First-principles data

AgAu7Zn8 [Pm-3m, #221] by MACE-MPA-0 (machine-learned potential) -> bulk modulus 114 GPa
Ruddlesden–Popper Sr3Ti2O7 [I4/mmm], Ca substituting for Sr (12-fold site), 1 in 6 by DFT (PBEsol) -> calculated widest gap near the Fermi level 1.828 eV, calculated gap between filled and empty levels 1.828 eV [experimental value: undoped Sr3Ti2O7 (I4/mmm): band gap = 3.22 eV (powder, photoelectrochemical photocurrent spectrum)]
Sb2STe2 [R3m, #160], bromine replacing sulfur (Br_S), 1/7 substitution by PBE+D3(BJ) -> substitution energy -0.06 eV
(11-20) GaSbP6 surface [R3m, #160], slab thickness = 18.2 Å by DFT-LDA -> density of states within about 0.2 eV of the Fermi level 0.212 states/eV per atom
CsRbH2 [R-3m, #166] by RPBE (remark: doubtful) -> mean electron mass 0.50 electron masses
ZrSi, (010) film, ca. 10 Å thick, outermost zirconium exchanged for hafnium by revPBE -> work function 3.42 eV
W3S4Se2 [Cm], sheet, 1 layer by PBE+D3(BJ) -> mean distance to the nearest neighbour 2.437 Å, height between the outermost atoms 3.325 Å, lattice constant a 3.199 Å, lattice constant b 16.61 Å
YNbO4 [P2/c] by DFT (PBE) -> lattice constant a 5.135 Å, lattice constant b 5.489 Å, lattice constant c 5.342 Å